formula; space group; case; expt.; method; remark; result
SnSiO4; Cc; -; -; PBEsol; doubtful; hole eff. mass (directional harmonic avg.) 9.181 m₀
Hf3Si3N8; R3; -; -; PET-OMat-S+D3(BJ) (machine-learned potential); -; bulk modulus K 154 GPa
Pb3Hg3Zn2Se8; Cmm2; -; -; r2SCAN; -; mean atomic volume 31.1 Å^3/atom
tetrataenite (NiFe); -; -; Fe0.5Ni0.5 (alloy, Fm-3m): saturation moment per atom = 1.56 μB (single crystal, 300 K, disordered, volume magnetization); r2SCAN; -; net spin moment 1.75 Bohr magnetons per atom
Al4PAs2Sb; Pmm2; +0.8% uniaxial strain along [100]; -; PBEsol; doubtful; low-frequency dielectric constant 12.1
CaMg2Sb2; P-3m1; +0.5% uniaxial strain along [11-20]; unstrained CaMg2Sb2 (P-3m1): volume = 28.51 Å³/atom (diffraction); PET-OMAD-S+D3(BJ) (machine-learned potential); -; mean atomic volume 26.4 Å^3/atom
Ga2AlAs2Sb; Imm2; +2.25% uniaxial strain along [100], other dimensions held; -; PET-MAD-S 1.6 (machine-learned potential); -; "strain energy per atom 4.464 meV atom⁻¹; uniaxial stress σ (positive in tension) 2.518 GPa"
L12 Fe3Pt; Pm-3m; -; ordered moment = 2.7 μB (Cu3Au type, for Fe, 4.2 K, atomically ordered); r2SCAN; -; highest spin magnetic moment among all atomic sites 3.050 Bohr magnetons
CrCoO3; R3c; -; -; PET-OMat-S (machine-learned potential); not the ground state; bulk modulus K 193 GPa
Cs6ZnSnS6; Cm; +2.4% biaxial strain in the (100) plane, other dimensions held; -; PBEsol; -; "strain energy per atom 4.078 meV atom⁻¹; direction-averaged in-plane stress σip (positive for tension) 0.773 GPa"
MoS2; -; sheet, +1% biaxial strain in its plane; -; PBEsol; -; "average distance from each atom to its closest neighbor 2.398 Å; distance between the outermost atomic planes 3.098 Å; shortest bond length from S to its first coordination sphere 2.398 Å; longest S bond length in the first coordination shell 2.398 Å"
rutile TiO2; P42/mnm; +2% uniaxial strain along [100], other dimensions held; unstrained TiO2 (rutile, P42/mnm): electronic permittivity = 7 (single crystal, direction not clearly stated), refractive index = 2.58 (single crystal, at 633 nm); PBEsol; -; "lowest zone-centre optic mode frequency (negative when imaginary) -57.65 1/cm; mean electronic dielectric constant ε∞ 7.941; directionally averaged long-wavelength refractive index 2.818"
YTiO3; Pm-3m; -; YTiO3 (orthorhombic perovskite (GdFeO3 type), Pnma): bulk modulus = 163 GPa (295 K, synchrotron powder XRD in diamond-anvil cell); PET-OMat-S (machine-learned potential); -; bulk modulus K 179 GPa
ScAl3C3; P63/mmc; +2.25% biaxial strain in the (0001) plane, other dimensions held; -; PBEsol; without LO-TO splitting; highest optical phonon frequency at Γ 772 1/cm
Ta2NbC3; P-6; on the lattice of Ta2NbN3; -; PBE; -; "average distance from each atom to its closest neighbor 2.133 Å; ⟨dNN⟩ (C site, 5-fold coordination) 2.152 Å"
Cd5MgS6; Cm; -; -; PBE; -; hole eff. mass (directional harmonic avg.) 0.366 m₀